MgAl2S4 [I-4] by HSE06 -> calculated least direct gap 4.47 eV [expt.: MgAl2S4 (Pnma): band gap = 4.33 eV (single crystal, 13 K, optical absorption)]
Cs2ZnTe2 [Ibam] by HSE06 -> calculated least direct gap 3.10 eV, calculated band gap with spin-orbit coupling 2.83 eV
GaSb by HSE06 -> calculated least direct gap 0.77 eV, calculated band gap with spin-orbit coupling 0.53 eV [expt.: band gap = 0.68 eV (zinc-blende, direct), band gap = 0.7 eV (ZnS type, 298 K)]
InV2O6 [Cm] by HSE06 -> calculated least direct gap 2.13 eV, density 4.16 g/cm³, energy above competing phases 25 meV/atom